Calculated properties

Calculations on orthorhombic Zr3N4 with hybrid DFT (HSE06) yield a volume of 12 Å³/atom. Measurements on Zr3N4 (I-43d) find a volume of 10.94 Å³/atom (diffraction).

Calculations on Y6FeSi2S14 in P3, No. 143 with DFT (r2SCAN) yield a volume of 21 Å³/atom.

Calculations on Sn3Se3S in P21/m with r²SCAN+rVV10 yield a volume of 26 Å³/atom.

With DFT (r2SCAN), we obtain for TlCu4S3 in P4/mmm a volume of 17 Å³/atom.